Simulation summary

cubic Na<sub>3</sub>HS (Pm-3m) / rev-vdW-DF2 / crystal density 2.00 g/cm3 / E<sub>compound</sub> − E<sub>competing</sub> phases 56 meV atom⁻¹
zircon-type ScAsO<sub>4</sub> (I4<sub>1</sub>/amd) / r2SCAN+rVV10 / crystal density 4.45 g/cm3 / E<sub>compound</sub> − E<sub>competing</sub> phases -113 meV atom⁻¹ / cohesive energy (E<sub>coh</sub>) 5.64 eV atom⁻¹
tetragonal Pt<sub>2</sub>Na<sub>2</sub>B (P4/mbm) / r2SCAN meta-GGA / crystal density 9.29 g/cm3 / E<sub>compound</sub> − E<sub>competing</sub> phases -68 meV atom⁻¹ / cohesive energy (E<sub>coh</sub>) 4.36 eV atom⁻¹ / Fermi-level density of states 0.15 per eV per atom
monoclinic Cs<sub>3</sub>BAs<sub>2</sub> (C2/c) / G0W0 with the Bethe-Salpeter equation (from r2SCAN) (remark: estimated for the indirect exciton, with the direct one at 2.45 eV) / calculated G0W0+BSE optical gap 2.31 eV [experiment: Cs3BAs2 (monoclinic): band gap 1.8 eV (single crystal)]
cubic GaHfRu<sub>2</sub> (Fm-3m) / r2SCAN meta-GGA / crystal density 12.34 g/cm3 / E<sub>compound</sub> − E<sub>competing</sub> phases 17 meV atom⁻¹ / cohesive energy (E<sub>coh</sub>) 6.09 eV atom⁻¹ / Fermi-level density of states 0.88 per eV per atom
cubic BeRu<sub>2</sub>Mo (Fm-3m) / PBEsol with the coupling to phonons / electronic specific heat coefficient γ 2.30 mJ/(mol K²)
monoclinic Tl<sub>2</sub>CO<sub>3</sub> (C2/m) / HSE06 hybrid DFT / volume 21 Å3/atom
orthorhombic NbOBr<sub>3</sub> (Ama2) / r2SCAN+rVV10 / average electron effective mass 1.49 m0
orthorhombic AgCsO (Cmcm) / r2SCAN+rVV10 / volume 29 Å3/atom [experiment: AgCsO (I4/m): volume 27.01 Å³/atom (diffraction)]
CaNbN2 (R-3m) / r2SCAN meta-GGA / shear modulus G 147.3 GPa / Young's modulus E 357 GPa
orthorhombic CNCl (Pmmn) / rev-vdW-DF2 / volume 20 Å3/atom [experiment: volume 21.63 Å³/atom (diffraction)]
orthorhombic HgSrGeSe<sub>4</sub> (Ama2) / r2SCAN meta-GGA / volume 28 Å3/atom [experiment: volume 27.61 Å³/atom (293 K, diffraction)]